DFT results

ordered ZnS$_{0.5}$Se$_{0.5}$ [P3m1, #156]; PET-OMAD-S+D3(BJ) (machine-learned potential); volume 20.1 Å³/atom
ordered Al$_{0.25}$In$_{0.5}$Ga$_{0.25}$As [P$\bar{4}$2m, #111], Fe atom occupying an In lattice site, 1 in every 8 substituted; HSE06 hybrid DFT (remark: doubtful: the k-mesh, or the interpolation on it, may be too coarse); theoretical widest gap near the Fermi level 0.621 eV; theoretical gap between filled and empty levels 0.304 eV; net spin moment of the cell 3 μB; largest spin moment on one atom 3.274 μB
CdZn3S4 [P3m1]; RPBE; theoretical widest gap near the Fermi level 1.653 eV; theoretical gap between filled and empty levels 1.653 eV; vs measured: Cd0.25Zn0.75S (alloy, P63mc): band gap = 3.2 eV (film, optical absorption)
ilmenite-type MnNiO$_{3}$ [R$\bar{3}$, #148], neutral Ni vacancy defect, 40-atom simulation cell; DFT (PBEsol); theoretical widest gap near the Fermi level 0.556 eV; theoretical gap between filled and empty levels 0.000 eV; vs measured: MnNiO3 (rhombohedral, R-3): band gap = 2.2 eV (nanostructure, UV-visible absorption)
Co3Ge2 [P-6m2], (11-20) surface, 3.9 Å film; DFT (PBEsol); net magnetic moment 0.62 μB/atom
rutile-type IrO$_{2}$, neutral N interstitial defect, 24-atom simulation cell, O-rich chemical potentials; RPBE (remark: doubtful: it includes the strain energy of another functional's geometry); formation energy 4.13 eV
TiTaC$_{2}$ [Pmm2, #25], neutral C vacancy defect (next to 2 Ta and 4 Ti), 32-atom supercell, elemental reference states; DFT (PBE); formation energy 0.00 eV
B2 ScCu; DFT-LDA; volume 15.8 Å³/atom; vs measured: volume = 17.26 Å³/atom (diffraction)
W$_{2}$MoTaN$_{4}$ [P3m1, #156]; r2SCAN meta-GGA; density of states within about 0.2 eV of the Fermi level 0.309 states/eV per atom
ordered MoSe$_{0.5}$Te$_{1.5}$ [Pm, #6], Bi atom occupying a Te lattice site (site 3 of 6), 8.33% Bi-doped; r2SCAN+D3(BJ); density of states within about 0.4 eV of the Fermi level 0.348 states/eV per atom
WReCo2P2 [Pmn21]; DFT (PBEsol) (remark: doubtful: it includes the strain energy of another functional's geometry); formation energy -0.44 eV/atom
Ge2SSe, neutral S vacancy in a sheet, 32-atom cell; DFT (PBEsol); ionization energy 4.44 eV
PtAgCuZn [Pmm2, #25], (110)-oriented surface, t$_{film}$ = 8.9 Å; r2SCAN meta-GGA; theoretical band gap 0.00 eV
ZnIn$_{2}$Se$_{4}$ [I$\bar{4}$, #82]; r2SCAN meta-GGA; volume 27.5 Å³/atom; vs measured: volume = 26.60 Å³/atom (diffraction)
GaBP$_{2}$ [P3m1, #156], Mg atom occupying a Ga lattice site, 1 in every 9 substituted; DFT (PBEsol); lattice constant a 3.467 Å; lattice constant c 5.987 Å; mean distance from the doped site to its 4 nearest neighbours 2.363 Å; change in volume per atom 0.064 %
delafossite AgCrO2 [R-3m], (10-10) surface, 4.4 Å film; PET-OMat-S (machine-learned potential) (remark: not the ground state); surface energy 1.90 J/m2
ScTi$_{3}$N$_{4}$ [Cmmm, #65]; PET-OMat-S (machine-learned potential); shear modulus (Hill average) 164.4 GPa; Young's modulus (Hill average) 404.6 GPa
Ga$_{2}$AlP$_{2}$As [P3m1, #156], neutral antisite P on the As sublattice, 24-atom simulation cell; DFT-LDA; theoretical widest gap near the Fermi level 1.339 eV; theoretical gap between filled and empty levels 1.339 eV
ordered Sn$_{0.5}$Ge$_{0.5}$Se [P2$_{1}$/m, #11]; rVV10; lattice constant a 4.538 Å; lattice constant b 4.102 Å; lattice constant c 11.64 Å; density 5.355 g/cm³; mean distance to the nearest neighbour 2.684 Å; β of the conventional cell 90.78 °
ordered Ta$_{0.5}$Nb$_{0.5}$C [R$\bar{3}$m, #166], (11$\bar{2}$0)-oriented surface, t$_{film}$ = 6.3 Å; WC (remark: doubtful: it includes the strain energy of another functional's geometry); surface energy 3.59 J/m2
Sr2TiNbO6 [Fm-3m], neutral Sr vacancy, 30-atom cell, from the pure elements; optB88-vdW (remark: doubtful: it includes the strain energy of another functional's geometry); formation energy 4.16 eV
AlBN$_{2}$, (11-20) film, thickness ≈ 9 Å, indexed as {110} in the underlying cubic cell; DFT (PBE); lattice constant a 4.964 Å; lattice constant b 4.972 Å; mean distance to the nearest neighbour 1.598 Å; height between the outermost atoms 7.473 Å
ordered In$_{0.4}$Ga$_{0.4}$Al$_{0.2}$As [R3m, #160], (11$\bar{2}$0)-oriented surface, t$_{film}$ = 8.3 Å; DFT (PBEsol); ionization energy 5.06 eV
3C-GaP, (110)-oriented surface, t$_{film}$ = 9.6 Å; PBE+D3(BJ); surface energy 1.02 J/m2; vs measured: surface energy = 0.94 J/m² ((110) face, fracture energy, fracture experiments)
ordered Cd$_{0.5}$Zn$_{0.5}$S [R3m, #160]; DFT (PBE); volume 22.9 Å³/atom
LiAuSn$_{2}$ [P$\bar{3}$m1, #164]; rev-vdW-DF2 (remark: doubtful: it includes the strain energy of another functional's geometry); formation energy -0.23 eV/atom
ordered W$_{0.25}$Mo$_{0.75}$SSe [Cm, #8], neutral Se vacancy defect (site 2 of 4), 24-atom supercell, elemental reference states; PET-MAD-S 1.6+D3(BJ) (machine-learned potential); formation energy 3.29 eV
ordered Sn$_{0.5}$Si$_{0.5}$O$_{2}$ [P2, #3], Cl atom occupying an O lattice site (site 2 of 6), 4.17% Cl-doped; DFT (PBEsol); lattice constant a 5.876 Å; lattice constant b 5.279 Å; lattice constant c 8.571 Å; mean distance from the doped site to its 2 nearest neighbours 2.196 Å; change in volume per atom 3.963 %
AlB$_{5}$N$_{3}$P$_{3}$ [Cm, #8], neutral B vacancy defect (site 5 of 5), 36-atom supercell, elemental reference states; PBEsol+D3 (remark: doubtful: it includes the strain energy of another functional's geometry); formation energy 1.55 eV
Ba$_{2}$LaCu$_{2}$TaO$_{8}$ [P4/mmm, #123]; DFT (PBE); density of states within about 0.4 eV of the Fermi level 0.162 states/eV per atom
ordered Al$_{0.75}$In$_{0.25}$Sb [P$\bar{4}$3m, #215]; DFT (PBEsol); density 4.640 g/cm³; mean distance to the nearest neighbour 2.694 Å; lattice constant a 6.252 Å; mean distance from Al to its 4 nearest neighbours 2.680 Å; mean distance from In to its 4 nearest neighbours 2.793 Å
ZrCuSi$_{2}$ [P4/nmm, #129], (100)-oriented surface, t$_{film}$ = 7.4 Å; DFT (PBE); theoretical band gap 0.00 eV